PBEsol run on Pt (Fm-3m) finished: C44 = 83.16 GPa, VRH Poisson's ratio = 0.390, polycrystalline longitudinal sound velocity = 4.223 km/s, polycrystalline shear wave velocity = 1.794 km/s, Θ_D (elastic) = 244.3 K [measured: C44 76.5 GPa (fcc), Poisson's ratio 0.39 (fcc, 293 K), longitudinal speed of sound 3.96 km/s (298 K), transverse speed of sound 1.67 km/s (polycrystal, 293 K), Debye temperature 240 K (compiled low-temperature limit)]
SevenNet-0 (machine-learned potential) run on hexagonal AgAl5Cu (P-6m2) finished: C44 = 21.76 GPa, VRH Poisson's ratio = 0.389, polycrystalline longitudinal sound velocity = 5.058 km/s, polycrystalline shear wave velocity = 2.158 km/s, Θ_D (elastic) = 288.4 K
PBEsol run on Ga2AsSb (P-4m2), on the lattice of In2AsSb (remark: doubtful) finished: C44 = 27.83 GPa, VRH Poisson's ratio = 0.039, polycrystalline longitudinal sound velocity = 3.400 km/s, polycrystalline shear wave velocity = 2.355 km/s, Θ_D (elastic) = 241.7 K
PBE run on fluorite-type copper dialuminide (Fm-3m) finished: C44 = 61.79 GPa, direction-averaged Drude plasma frequency = 7.993 eV, bulk resistivity × MFP, directional mean = 9.318 10⁻¹⁶ Ω m², VRH Poisson's ratio = 0.264, polycrystalline longitudinal sound velocity = 6.474 km/s, polycrystalline shear wave velocity = 3.666 km/s [measured: CuAl2 (I4/mcm): Poisson's ratio 0.34 (4.2 K, ultrasonic pulse-echo)]
PET-OMat-S (machine-learned potential) run on tetragonal CoCu (P4/nmm) finished: C44 = 101.9 GPa, VRH Poisson's ratio = 0.315, polycrystalline longitudinal sound velocity = 5.316 km/s, polycrystalline shear wave velocity = 2.761 km/s, Θ_D (elastic) = 409.5 K
PET-OMAD-S (machine-learned potential) run on trigonal V2HfCN2 (P3m1) finished: C44 = 188.5 GPa
Stillinger-Weber (force field) run on trigonal CdHgZnS3 (P3m1) finished: C44 = 27.24 GPa, VRH Poisson's ratio = 0.314, polycrystalline longitudinal sound velocity = 4.605 km/s, polycrystalline shear wave velocity = 2.399 km/s, Θ_D (elastic) = 280.6 K
PET-MAD-S 1.6+D3(BJ) (machine-learned potential) run on tetragonal InAl2F9 (P4/mmm) finished: C44 = 24.56 GPa, VRH Poisson's ratio = 0.305, polycrystalline longitudinal sound velocity = 7.459 km/s, polycrystalline shear wave velocity = 3.954 km/s, Θ_D (elastic) = 547.1 K
PET-MAD-S 1.6 (machine-learned potential) run on rhombohedral In3Ga4As7 (R3m) finished: C44 = 29.09 GPa
MACE-MPA-0 (machine-learned potential) run on tetragonal NiAg2 (I4/mmm) finished: C44 = 58.35 GPa, VRH Poisson's ratio = 0.336, polycrystalline longitudinal sound velocity = 3.948 km/s, polycrystalline shear wave velocity = 1.960 km/s, Θ_D (elastic) = 262.0 K
PET-OMAD-S (machine-learned potential) run on rhombohedral Sn3Si7 (R3m) finished: C44 = 25.58 GPa
Stillinger-Weber (force field) run on CdHgS2 (R3m) finished: C44 = 29.37 GPa, VRH Poisson's ratio = 0.286, polycrystalline longitudinal sound velocity = 4.148 km/s, polycrystalline shear wave velocity = 2.272 km/s, Θ_D (elastic) = 257.9 K
MACE-MPA-0 (machine-learned potential) run on HfW2Mo3C6 (P3m1) finished: C44 = 104.6 GPa, VRH Poisson's ratio = 0.323, polycrystalline longitudinal sound velocity = 6.925 km/s, polycrystalline shear wave velocity = 3.542 km/s, Θ_D (elastic) = 536.4 K
PET-OMAD-S (machine-learned potential) run on tetragonal Al5P4As (I-4) finished: C44 = 54.08 GPa, VRH Poisson's ratio = 0.278, calculated Vickers hardness (empirical relation) = 6.223 GPa, polycrystalline longitudinal sound velocity = 7.117 km/s, polycrystalline shear wave velocity = 3.944 km/s, Θ_D (elastic) = 474.7 K
PET-MAD-S 1.6 (machine-learned potential) run on trigonal Hg2SSe (P3m1) finished: C44 = 11.37 GPa
PET-OMat-S (machine-learned potential) run on rhombohedral Na4HgAs2 (R-3m) finished: C44 = 6.47 GPa, VRH Poisson's ratio = 0.267, polycrystalline longitudinal sound velocity = 3.161 km/s, polycrystalline shear wave velocity = 1.783 km/s, Θ_D (elastic) = 192.3 K